Simulation summary

With DFT-r2SCAN, we obtain for monoclinic Ca9Fe2N8 (space group C2/m) an elastic constant C46 of 2.5 GPa.

With r2SCAN + spin-orbit coupling, we obtain for zircon-type lutetium orthovanadate a r²SCAN energy gap with spin-orbit interaction of 3.32 eV. As measured, it has a band gap of 3.87 eV (luminescence excitation spectra).

Calculations on tetragonal Mn2FeAl3 (space group P4/mmm) with DFT-r2SCAN yield a volume magnetization μ0M of 0.44 T and a spin polarization at EF of -8 %.

With r2SCAN+rVV10, we obtain for In2SiSeS2 (space group P-1) a number of 3p electrons per sulfur atom in filled states of 4.6 and a VBM-referenced center of mass of the occupied S 3p partial DOS of -3.70 eV.

Calculations on tetragonal LaPuCd2As2O2 (space group P4mm) with DFT-r2SCAN yield an ab-plane hole mass of 0.65 m0 and a hole effective mass along the c axis of 35 m0.

With DFT-r2SCAN, we obtain for orthorhombic Y3OsO7 (space group C2221) an average Y Bader charge of 2.26 e, an average Os Bader charge of 2.39 e and an average O Bader charge of -1.31 e.

Calculations on orthorhombic SrLaAgSeS2 (space group Cmcm) with r2SCAN+rVV10 (remark: elastically unstable) yield a crystal density of 5.10 g/cc.

With DFT-r2SCAN, we obtain for tetragonal LaCu2Ga2 (space group I4/mmm) an average La Bader charge of 1.53 e, an average Cu Bader charge of -0.42 e and an average Ga Bader charge of -0.34 e.